DFT results

ordered Ti0.5Zr0.5C (P4/mmm), (110) facet, film 11.4 angstroms in thickness by r²SCAN+D3(BJ)-ATM → workfunction 4.11 eV
MoTe2 (P21/m), sheet, 2 layers by LDA → workfunction 4.68 eV [experiment: MoTe2 (1T' (monoclinic), P21/m): work function 4.5 eV (film, UPS)]